## zirconium ditelluride (ZrTe2), 2D sheet
WC results
work function: 4.9 eV

## thallium(I) iodide (TlI), 2D sheet
PW91 results
E_vac − E_VBM: 5.4 eV

## α-tin (space group Fd-3m)
DFT-r2SCAN results
Poisson's ratio (Hill): 0.258
calculated Vickers hardness (empirical relation): 3.806 GPa
isotropic aggregate VP: 3.724 km/s
transverse wave speed cT in a polycrystalline solid: 2.128 km/s
Debye temperature (elastic): 214.4 K
experimental value: Debye temperature = 210 K (gray); Sn (I41/amd): Poisson's ratio = 0.36, Vickers hardness = 5 kgf/mm², longitudinal speed of sound = 3320 m/s (298 K, rolled), transverse speed of sound = 1670 m/s (298 K, rolled)

## GeSi2N4 (space group P2_1/m)
GFN1-xTB (tight binding) results
electron effective mass m*: 0.98 m0

## Si2GeO6 (space group C2)
DFT-HSE06 results
calculated smallest valence-to-conduction band gap at the same k-point: 6.880 eV

## D022 tantalum trialuminide
DFT-r2SCAN results
elastic modulus C33: 302.0 GPa
elastic modulus C44: 117.1 GPa
Poisson's ratio (Hill): 0.181
isotropic aggregate VP: 6.543 km/s
transverse wave speed cT in a polycrystalline solid: 4.083 km/s
Debye temperature (elastic): 535.5 K

## MgPbO2 (space group Amm2)
rev-vdW-DF2 results
calculated smallest valence-to-conduction band gap at the same k-point: 1.280 eV

## HfSnSi2O8 (space group I-4m2)
MACE-MPA-0 (machine-learned potential) results
remark: without LO-TO splitting
top zone-centre optical mode: 963 cm^-1

## simple cubic bismuth
PET-OMAD-S (machine-learned potential) results
V/N: 33 Å^3/atom
experimental value: Bi (R-3m): volume = 35.07 Å³/atom (78 K, diffraction)

## In2GaAlO6 (space group P-6m2)
SevenNet-l3i5 (machine-learned potential) results
B0: 171 GPa

## PtPd3Ge4 (space group Pm)
DFT-PBEsol results
calculated energy gap: 0.0 eV

## GaAl2P2Sb (space group P3m1)
DFT-PBEsol results
B0: 70 GPa

## PbCdS2O6 (space group Pm), +1% uniaxial strain along [001]
PET-OMAD-S (machine-learned potential) results
V/N: 13 Å^3/atom

## Sr2HfTiO6 (space group Pmm2), +3% biaxial strain in the (001) plane, other dimensions held
SCAN results
electron effective mass m*: 1.60 m0

## Ga3AlO6 (space group Cm), +2% uniaxial strain along [010]
GLLB-SC results
calculated smallest valence-to-conduction band gap at the same k-point: 5.181 eV
experimental value: Al0.5Ga1.5O3 (alloy, monoclinic beta, C2/m): band gap = 5.15 eV (film, XPS energy loss onset)

## HCdOBr (space group P6_3mc), on the lattice of HCdOCl
DFT-PBE results
remark: without LO-TO splitting
top zone-centre optical mode: 3605 cm^-1

## InGa5N6 (space group P3m1), -1.5% biaxial strain in the (0001) plane
DFT-PBEsol results
hole effective mass mh* harmonically averaged over directions: 0.529 m0
energy relative to the unstrained structure: 6.646 meV atom⁻¹
mean in-plane stress σ∥ (positive = tensile): -5.936 GPa

## YInN2 (space group P4/mmm), +2% uniaxial strain along [110], other dimensions held
DFT-PBE results
energy relative to the unstrained structure: 3.928 meV atom⁻¹
uniaxial stress (+ tensile, − compressive): 4.783 GPa

## BaPbGe2O6 (space group P4/mmm)
SevenNet-0 (machine-learned potential) results
B0: 147 GPa

## V4InC3 (space group P6_3/mmc)
DFT-PBEsol results
average DOS within approximately ±0.4 eV of the Fermi level: 0.432 states/eV per atom

## pyrite-type PdS2 (space group Pa-3)
r2SCAN+rVV10 results
remark: doubtful: it includes the strain energy of another functional's geometry
formation enthalpy: -0.4 eV per atom
experimental value: PdS2 (Pbca): formation enthalpy = -19.4 kcal/mol (298 K)

## RhNi2Cu2Al5 (space group Cm)
DFT-r2SCAN results
average DOS within approximately ±0.2 eV of the Fermi level: 0.349 states/eV per atom

## CsCl-type cesium iodide (space group Pm-3m), -1.2% biaxial strain in the (110) plane
DFT-PBEsol results
V/N: 47 Å^3/atom
experimental value: unstrained CsI (Pm-3m): volume = 47.62 Å³/atom (diffraction)

## CsPbCl2Br perovskite (space group P4/mmm), -2% uniaxial strain along [100]
DFT-PBEsol results
V/N: 37 Å^3/atom

## NbWS4 (space group P-6m2)
PET-MAD-S 1.6 (machine-learned potential) results
remark: doubtful: it includes the strain energy of another functional's geometry
formation enthalpy: -1.1 eV per atom

## HfSnS4 (space group Cmmm), -1% biaxial strain in the (001) plane
DFT-PBE results
remark: doubtful
average DOS within approximately ±0.2 eV of the Fermi level: 0.082 states/eV per atom

## zinc-blende mercuric telluride
CHGNet 0.3.0 (machine-learned potential) results
isotropic aggregate VP: 1.866 km/s
transverse wave speed cT in a polycrystalline solid: 0.242 km/s
Debye temperature (elastic): 24.80 K
experimental value: longitudinal speed of sound = 2.76 km/s (298 K), Debye temperature = 141 K (from elastic constants, from ultrasonic elastic constants)

## AgCo7O8 (space group R-3m)
PET-OMat-S (machine-learned potential) results
remark: doubtful: it relaxed to a cell whose proportions differ from the given one's by over 8%
Hill-averaged shear modulus GH: 50.10 GPa
Young's modulus E in the Hill approximation: 136.0 GPa
Poisson's ratio (Hill): 0.357
isotropic aggregate VP: 5.820 km/s
transverse wave speed cT in a polycrystalline solid: 2.741 km/s
Debye temperature (elastic): 425.0 K

## ZnAsS (space group Pnma)
DFT-PBEsol results
formation enthalpy: -0.3 eV per atom

## PrFe4Co3O12 (space group Im-3)
PBE+U results
formation enthalpy: -1.8 eV per atom

## B2Al5As5Sb2 (space group R3m)
DFT-HSE06 results
calculated energy gap: 1.3 eV

## GeSiO4 (space group I-4), -3% uniaxial strain along [100]
DFT-PBE results
c: 7.610 angstrom
crystallographic density Dx: 2.941 g cm⁻³
average nearest-neighbor distance: 1.656 angstrom
shortest Ge–X distance (X in the first shell): 1.754 angstrom
longest Ge–X distance (X = first-shell neighbor): 1.757 angstrom
average transverse strain: 0.150 %